DFT results

Task: estimate the r²SCAN-L result for the point defect Hf<sub>Ti</sub> in TiBi<sub>4</sub> (C2/c) (1 out of 6).
Answer: DOS within ~0.4 eV of E<sub>F</sub> 0.661 states/eV per atom

Q: What does r²SCAN+D3(BJ)-ATM+SOC give for the (100) surface of Y6In5Ga (Cmmm) (7.8 Å film)?
A: The vacuum work function is 3.78 eV.

Task: estimate the rev-vdW-DF2 result for the point defect Ta<sub>Ru</sub> in B2 RuAl (1 out of 16).
Answer: DOS within ~0.4 eV of E<sub>F</sub> 0.607 states/eV per atom

Q: What does DFT (r2SCAN) give for Li<sub>4</sub>MoO<sub>5</sub> (P-1)?
A: The a-axis lattice constant is 5.045 Å, the unit-cell parameter b is 5.107 Å and the c-axis lattice parameter is 7.657 Å.

Task: estimate the DFT-PBEsol result for Hf<sub>3</sub>Ti<sub>4</sub>N<sub>7</sub> (R-3m).
Answer: DOS within ~0.4 eV of E<sub>F</sub> 0.359 states/eV per atom

Task: estimate the DFT (LDA) result for a Cu<sub>2</sub>In<sub>2</sub>Sb(110) slab (C2/m) (10.5-Å-thick slab).
Answer: vacuum work function 4.56 eV

Task: estimate the DFT-PBEsol result for a (11-20)-oriented film of Ga<sub>4</sub>AlN<sub>2</sub>P<sub>3</sub> (thickness ≈ 7 Å, indices referred to the ordered cell, As substituted for the outermost P).
Answer: average nearest-neighbor distance 2.070 Å, z<sub>max</sub> − z<sub>min</sub> of the atomic positions 6.672 Å and distance from a substituent to the closest unsubstituted atom of the slab 2.376 Å

Task: estimate the HSE12s result for a Zr<sub>3</sub>Ti<sub>2</sub>N<sub>5</sub>(010) slab (Immm) (8.9-Å-thick slab).
Answer: vacuum work function 2.07 eV

Task: estimate the hybrid DFT (HSE06) result for an IrIn(010) slab (C2/m) (8.9-Å-thick slab).
Answer: vacuum work function 4.62 eV

Q: What does DD-r²SCANH give for the point defect Li<sub>Mg</sub> in Mg<sub>2</sub>C<sub>3</sub> (Pnnm) (1 out of 16) (remark: doubtful: the run may have ended in a false, metastable or unconverged electronic or spin state)?
A: The calculated width of the largest electronic gap close to E<sub>F</sub> is 2.280 eV, the total magnetization of the cell is 0.500 μB and the maximum local spin moment is 0.023 μB.

Q: What does SevenNet-l3i5 (machine-learned potential) give for Ti<sub>4</sub>Nb<sub>4</sub>Ir (I4/mmm)?
A: The isotropic shear modulus μ (Hill approximation) is 17.45 GPa, the aggregate Young's modulus Y (VRH) is 50.58 GPa, the C11 is 206.1 GPa, the C12 is 152.5 GPa, the C13 is 152.6 GPa and the C33 is 178.6 GPa.

Q: What does DFT (r2SCAN) give for ScSbTe (Pnma)?
A: The cell volume per atom is 25.6 Å3/atom.

Q: What does DFT-PBEsol give for Sn<sub>2</sub>Ni<sub>4</sub>SeS<sub>5</sub> (Cm)?
A: The formation energy per atom is -0.42 eV per atom.

Task: estimate the hybrid DFT (HSE06) result for the (010) facet of MnCO3 (P2/c) (14.3 Å slab) (remark: not the ground state).
Answer: maximum local spin moment 4.489 μB

Q: What does DFT (r2SCAN) give for YPtZnAl<sub>2</sub> (I4mm)?
A: The formation energy per atom is -0.85 eV per atom.

Task: estimate the rev-vdW-DF2 result for the point defect As<sub>Se</sub> (site 6 of 7) in Hf<sub>4</sub>Se<sub>7</sub>Te (P3m1) (1 out of 21) (remark: doubtful: it includes the strain energy of another functional's geometry).
Answer: substitution energy E<sub>sub</sub> 2.00 eV

Q: What does r²SCAN+D3(BJ) give for Rb3AuSn4 (Pmmn)?
A: The calculated energy gap is 0.75 eV.

Q: What does r²SCAN+rVV10 give for a Cd<sub>2</sub>HgO<sub>3</sub>(11-20) slab (R-3m) (3.4-Å-thick slab)?
A: The CBM depth below vacuum is 4.09 eV.

Measurements on bulk BiSeBr (Pnma) find an optical gap of 1.5 eV (light polarised E parallel to c).
Task: estimate the HSE06+D3 result for an atomically thin sheet of BiSeBr (P3m1) (2 layers thick).
Answer: calculated energy gap 1.88 eV

Task: estimate the hybrid DFT (HSE06) result for a SrRuGa(101) slab (P4/nmm) (7.5-Å-thick slab) (remark: doubtful: it includes the strain energy of another functional's geometry).
Answer: surface energy 1.08 J/m²

Task: estimate the DFT (LDA) result for the point defect Va<sub>As</sub><sup>0</sup> in Zr<sub>4</sub>AlAs (P4/mcc) (24 atoms per supercell, pure elements as reference) (remark: doubtful: it includes the strain energy of another functional's geometry).
Answer: ΔE<sub>f</sub> 3.78 eV

Task: estimate the r²SCAN+D3(BJ)-ATM result for the point defect Bi<sub>Hg</sub> in Mg<sub>3</sub>HgSe<sub>4</sub> (Pmn2<sub>1</sub>) (1 out of 4).
Answer: total magnetization of the cell 1 μB and maximum local spin moment 0.325 μB

Q: What does DFT (r2SCAN) give for LaPt<sub>3</sub>Sn (P2)?
A: The DOS within ~0.4 eV of E<sub>F</sub> is 0.403 states/eV per atom.

Q: What does r²SCAN+SOC give for a neutral Sn vacancy (site 1 of 6) in Sn3Ge2 (Cm) (30-atom cell)?
A: The DOS within ~0.4 eV of E<sub>F</sub> is 0.237 states/eV per atom.

As measured, SrZnO2 (Pnma) has a band gap of 3.95 eV (nanostructure, optical absorption edge).
Q: What does r²SCAN+D3(BJ) give for a SrZnO<sub>2</sub>(10-10) slab (P3<sub>1</sub>21) (11.4-Å-thick slab)?
A: The calculated energy gap is 2.46 eV.

Task: estimate the hybrid DFT (HSE06) result for the (001) surface of BeTlBr3 (C2/m) (10.8 Å film).
Answer: ionization energy 7.29 eV

Q: What does DFT (r2SCAN) give for the point defect Va<sub>As</sub><sup>0</sup> in Pd<sub>7</sub>GaAs<sub>2</sub> (I4/mmm) (30-site supercell)?
A: The DOS within ~0.4 eV of E<sub>F</sub> is 0.368 states/eV per atom.

Q: What does r²SCAN+SOC give for the point defect Se<sub>Bi</sub> (site 3 of 3) in Y<sub>4</sub>SbBi<sub>3</sub> (P2/c) (1 out of 12) (remark: doubtful: it includes the strain energy of another functional's geometry)?
A: The substitution energy E<sub>sub</sub> is -1.74 eV.

Task: estimate the hybrid DFT (HSE06) result for CaLa<sub>2</sub>CSn (P2/m).
Answer: DOS within ~0.4 eV of E<sub>F</sub> 0.167 states/eV per atom

Task: estimate the PET-OMat-S (machine-learned potential) result for the point defect Ga<sub>Sn</sub> in Zr<sub>6</sub>AuSn (Pm-3) (1 out of 4).
Answer: substitution energy E<sub>sub</sub> 0.27 eV

Task: estimate the PBEsol+D3(BJ) result for the point defect Na<sub>Ag</sub><sup>0</sup> in Na<sub>4</sub>Ag<sub>2</sub>PSb (Amm2) (32 atoms per supercell, pure elements as reference) (remark: doubtful: it includes the strain energy of another functional's geometry).
Answer: ΔE<sub>f</sub> 0.05 eV

Task: estimate the DFT-PBEsol result for a Zr<sub>2</sub>Nb<sub>2</sub>C<sub>3</sub>(11-20) slab (R-3m) (6.4-Å-thick slab).
Answer: DOS within ~0.2 eV of E<sub>F</sub> 0.717 states/eV per atom